compound, space group, system, functional, remark, result, experimental value
beta-FeB (001) surface, #62, 4.0 Å film, LDA, -, work function Φ 5.13 eV, FeB (Pnma): work function 3.6 eV
CrTaSe₄, #31, "2D form, 1 layer", rev-vdW-DF2, -, work function Φ 5.28 eV, -
ZnSnO3, C2/m, -, PBEsol, -, shear modulus (VRH average) 63.85 GPa; aggregate Young's modulus Y (VRH) 163.1 GPa; Voigt-Reuss-Hill Poisson ratio ν_VRH 0.277; longitudinal sound velocity v_l (polycrystalline) 5.863 km/s; transverse sound velocity v_t of the polycrystalline aggregate 3.254 km/s; θ_D from the mean sound velocity 461.5 K, -
InGa2Al3P6, Cm, "Zn substituting for Ga (site 2 of 2), 1 in 6", LDA, doubtful: it includes the strain energy of another functional's geometry, ΔE_sub 0.90 eV, -
Li₄BaN₂ (110) surface, #141, 6.8 Å film, PBEsol, -, work function Φ 2.75 eV, -
lautite (CuAsS), Pnma, "Li substituting for Cu, 1 in 8", PBEsol, doubtful: it includes the strain energy of another functional's geometry, ΔE_sub -1.55 eV, -
CsRbH2, R-3m, -, PBEsol, without LO-TO splitting, top zone-centre optical mode 720 1/cm, -
TlGaSeTe, -, "arsenic dopant on a tellurium site (As_Te) in a sheet, 25% As", PBEsol, -, out-of-plane distance between the outermost atoms 5.363 Å; average nearest-neighbor distance at the 3-coordinate dopant site 2.655 Å; relative variation of the area per atom -5.124 %, -
SnZnSe₂, #160, "2D form, 1 layer", LDA, -, conduction-band effective mass 0.40 m0, -
In3GaTe2Se2, P3m1, "neutral Ga interstitial, 32-atom cell, from the pure elements", PET-OMat-S+D3(BJ) (machine-learned potential), -, formation energy E_f 0.69 eV, -
IrCuAl₄, #97, -, PBEsol, without LO-TO splitting, top zone-centre optical mode 347 1/cm, -
α-cristobalite GeO₂ (001) surface, -, 14.4 Å film, HSE06@PBE, -, E_vac − E_VBM 9.39 eV, -
Ag₂PdSn (100) surface, #59, 9.3 Å film, PBE, -, mean density of states in a window of roughly ±0.2 eV centred on E_F 0.363 states/eV per atom, -
Pt₂S₂TeSe, -, 2D form, HSE06@PBE, doubtful, E_vac − E_VBM 6.56 eV, -
La₃Y₃Nb₂O₁₄, #5, -, MACE-MPA-0 (machine-learned potential), -, maximum zone-centre phonon frequency ω_max of the modelled cell 826.1 1/cm, -
InAlPAs, #31, -, r²SCAN, -, ΔE_f -0.52 eV atom⁻¹, -
AgNO2, Imm2, -, LDA, -, mean atomic volume 12.0 Å³/atom, volume 14.10 Å³/atom (diffraction)
Ge₆As₅P, -, 2D form, revPBE, -, ΔE_f -0.05 eV atom⁻¹, -
FeSe, #129, "2D form, 1 layer", revPBE, doubtful, mean density of states in a window of roughly ±0.2 eV centred on E_F 0.717 states/eV per atom, -
Al₂PAs (112̄0) surface, #160, 7.9 Å film, LDA, doubtful: it includes the strain energy of another functional's geometry, specific surface energy 0.96 J/m2, -
NiFe (010) surface, #65, 21.5 Å film, MEAM (force field), -, specific surface energy 2.09 J/m2, -
TaNb₂CN₂ (001) surface, #71, 18.9 Å film, PBE, -, work function Φ 3.43 eV, -
L12 LaPd₃ (111) surface, #221, 4.9 Å film, r²SCAN, -, mean density of states in a window of roughly ±0.2 eV centred on E_F 0.313 states/eV per atom, -
CdMnSe₂, #160, -, PW91, -, largest atomic spin magnetic moment 4.236 μB, -
rhombohedral MoS₂, -, "2D form, 5 layers", PBE+D3(BJ), -, average nearest-neighbor distance ⟨d_NN⟩ 2.400 Å; out-of-plane distance between the outermost atoms 27.18 Å; avg. interlayer spacing 6.011 Å, -
Mg₂GeSiN₄, #7, "neutral missing nitrogen atom (v_N) (site 3 of 4), 32-atom cell", HSEsol, -, theoretical maximum bandgap in the neighbourhood of the Fermi energy 1.842 eV; theoretical E_LUMO − E_HOMO 1.141 eV; total spin magnetic moment of the cell 1 μB; largest atomic spin magnetic moment 0.150 μB, -
IrCu₂Al₃ (100) surface, #65, 6.3 Å film, PBEsol, -, average nearest-neighbor distance ⟨d_NN⟩ 2.540 Å; film thickness measured between the outermost atomic centers 4.435 Å; shortest nearest-neighbor distance 2.470 Å, -
Ru₂CoNi₃Al₆, #65, -, PBE, -, lowest Γ-point phonon frequency excluding acoustic modes (imaginary reported as negative) 108.6 1/cm, -
GeSi₉C₂, #1, "neutral missing carbon atom (v_C) (site 1 of 2), 24-atom cell, from the pure elements", optB88-vdW, doubtful: it includes the strain energy of another functional's geometry, formation energy E_f 0.26 eV, -
In2GaAs2Sb, P3m1, "(11-20) surface, 8.6 Å film", PBE, -, EA 3.92 eV, -
Ga₅P₂As₂Sb (112̄0) surface, #160, 4.1 Å film, PBE, -, E_vac − E_VBM 5.27 eV, -
In3Ga3Se4Te2, Cm, "sheet, 2 layers", HSE06@PBE, doubtful, E_vac − E_VBM 5.57 eV, -